compound  symmetry  case  measured  functional  remark  result
CdHg2BeS4  No. 8  -  -  hybrid DFT (HSE06)  -  theoretical density 6.028 g/cc; average nearest-neighbor distance ⟨dNN⟩ 2.325 Å; unit-cell parameter a 13.27 Å; b-axis lattice constant 3.946 Å; length of lattice vector c 6.930 Å; β angle of the conventional unit cell 98.86 °
LuZrTi2P2  No. 107  -0.75% isotropic strain within the (001) plane  -  DFT (PBEsol)  -  DOS near EF (about ±0.2 eV) 0.696 states/eV per atom; strain-induced change in total energy 1.712 meV/atom; average of the two in-plane principal stresses (tension taken as positive) -2.287 GPa
BaSrCu2As2  P-3m1  -  -  DFT (PBEsol)  -  bulk modulus K 62 GPa
Al4P3As  I-42m  -  -  DFT-LDA  -  ΔHf -0.6 eV atom⁻¹
Ba3CoN2O  P4/mmm  -  -  SevenNet-0 (machine-learned potential)  -  lowest Γ-point phonon frequency excluding acoustic modes (imaginary reported as negative) -92.85 cm-1
AuInS2  No. 166  +1% strain applied along the [0001] axis  -  DFT (PBEsol)  -  mean atomic volume 23 A^3/atom
RbKBi2F8  No. 12  -  -  hybrid DFT (HSE06)  -  computed direct band gap 6.135 eV
MgHgO2  P63/mmc  -  -  DFT (PBEsol)  -  static dielectric constant ε0 9
In3SeS  P2/m  -  -  PET-OMAD-S (machine-learned potential)  -  polycrystalline transverse sound velocity 1.616 km/s; θD from the mean sound velocity 185.4 K
InSn2  No. 139  -  -  HSEsol  -  computed electronic band gap 0.0 eV
In2GaAlP3Sb  Cm  +1% biaxial strain in the (001) plane  -  PET-OMAD-S (machine-learned potential)  -  lowest Γ-point phonon frequency excluding acoustic modes (imaginary reported as negative) 53.83 cm-1
BS  No. 164  -  BS (rhombohedral, gamma-GaS type, R-3m): highest zone-centre phonon = 1047 cm⁻¹ (powder, 300 K, Raman spectroscopy)  r2SCAN+D3(BJ)  without LO-TO splitting  highest phonon wavenumber at q = 0 (without LO–TO splitting) 1049 cm-1
Ti2NbAl3  No. 65  -  -  DFT (PBEsol)  -  bulk modulus K 132 GPa
K2TeCl4  No. 139  -  -  DFT (PBEsol)  -  ΔHf -1.4 eV atom⁻¹
Cs2SbOF5  No. 107  -  -  DFT-LDA  -  effective mass of electrons 0.86 mₑ
In3GaSe2S2  No. 8  pressurized to 1.5 GPa  -  B1WC  -  computed direct band gap 2.157 eV